Calculated properties

MACE-MPA-0 (machine-learned potential) predicts that TaZr2W4Al in P4/mmm has a V/N of 18 Å³/atom.
DFT (r2SCAN) predicts that ZrTi3O8 in P2 has a V/N of 11 Å³/atom.
MACE-MPA-0 (machine-learned potential) gives Sc2LuAl3O9 in Cmmm a V/N of 10 Å³/atom.
DFT (LDA) predicts that SnGeS2 in R-3m has a V/N of 21 Å³/atom.
DFT (LDA) gives TiVO4 in P21/c (+1.5% (001) biaxial strain) a V/N of 10 Å³/atom.
GFN1-xTB (tight binding) gives PtS in P42/mmc (+0.5% (100) biaxial strain) a V/N of 19 Å³/atom. Experiment gives unstrained PtS (P42/mmc) a volume of 18.36 Å³/atom (diffraction).
GFN1-xTB (tight binding) predicts that Ga4SbP3As2 in Cm has a V/N of 24 Å³/atom.
PET-OMAD-S (machine-learned potential) gives fcc Ti a V/N of 17 Å³/atom. Measurements on Ti (P63/mmc) find a volume of 17.66 Å³/atom (diffraction).
vdW-DF-cx gives AgCuAu2Sn2 in Immm (+2% biaxial strain in the (010) plane) (remark: doubtful: it relaxed to a cell whose proportions differ from the given one's by over 8%) a V/N of 19 Å³/atom.
DFT (PBE) predicts that Si3Ge13 in P3m1 has a V/N of 23 Å³/atom.
GFN1-xTB (tight binding) gives WSSe in P-6m2 (P-6m2-type order, 0% pairs of dissimilar atoms) a V/N of 18 Å³/atom.
PET-OMat-S (machine-learned potential) gives Nb2N in P-3m1 a V/N of 14 Å³/atom.
DFT (PBEsol) predicts that chalcopyrite CuGaTe2 in I-42d has a V/N of 27 Å³/atom.
SevenNet-l3i5 (machine-learned potential) predicts that MgZnHf2O6 in R3 has a V/N of 12 Å³/atom.
GFN1-xTB (tight binding) predicts that InGa2As3 in I-4m2 (+1.2% (001) biaxial strain) has a V/N of 25 Å³/atom.
PET-OMat-S (machine-learned potential) predicts that NaSr2SiI in P4mm (uniaxial strain ∥ [001]: -1%) has a V/N of 44 Å³/atom.
GFN1-xTB (tight binding) predicts that CuI2 in P4/mmm has a V/N of 37 Å³/atom.
DFT (PBEsol) predicts that Cd3SeTe2 in Imm2 has a V/N of 32 Å³/atom.
DFT (r2SCAN) predicts that Ga2PSb in R3m has a V/N of 24 Å³/atom.
MEAM (force field) predicts that Mn6FeNi7 in P4/mmm has a V/N of 12 Å³/atom.
DFT (r2SCAN) predicts that A15 V3Ge in Pm-3n has a V/N of 13 Å³/atom. In the lab, V3Ge (Pm-3n) shows a volume of 13.69 Å³/atom (diffraction).
DFT (PBE) gives MoPtSe4 in Cmmm a V/N of 22 Å³/atom.
MACE-MPA-0 (machine-learned potential) gives ilmenite (TiFeO3) a V/N of 11 Å³/atom. When it is measured, the volume is 10.53 Å³/atom (diffraction).
r2SCAN+rVV10 predicts that trigonal Se in P3221 has a V/N of 27 Å³/atom. Experimentally, Se (P3221) has a volume of 27.10 Å³/atom (diffraction).
DFT (PBE) gives wurtzite GaN in P63mc (uniaxial strain ∥ [11-20]: -1%) a V/N of 12 Å³/atom. In the lab, unstrained GaN (P63mc) shows a volume of 11.52 Å³/atom (diffraction).
DFT (LDA) predicts that ZrNbO4 in P21 has a V/N of 11 Å³/atom.
PET-MAD-S 1.6 (machine-learned potential) predicts that Cu2TlTe2 in I4/mmm (-0.5% (001) biaxial strain) has a V/N of 25 Å³/atom.
PET-MAD-S 1.6 (machine-learned potential) gives TaNbN2 in C2 (+0.5% (010) biaxial strain) a V/N of 12 Å³/atom.
MACE-MPA-0 (machine-learned potential) predicts that GdSc3O6 in Cm has a V/N of 14 Å³/atom.
r2SCAN+D3(BJ) gives Al8Se5S3 in P3m1 a V/N of 24 Å³/atom.
MACE-MPA-0 (machine-learned potential) predicts that MgB2Ge2 in Pnnm has a V/N of 15 Å³/atom.
DFT (LDA) gives rock-salt YSe in Fm-3m a V/N of 22 Å³/atom. In the lab, it shows a volume of 23.76 Å³/atom (diffraction).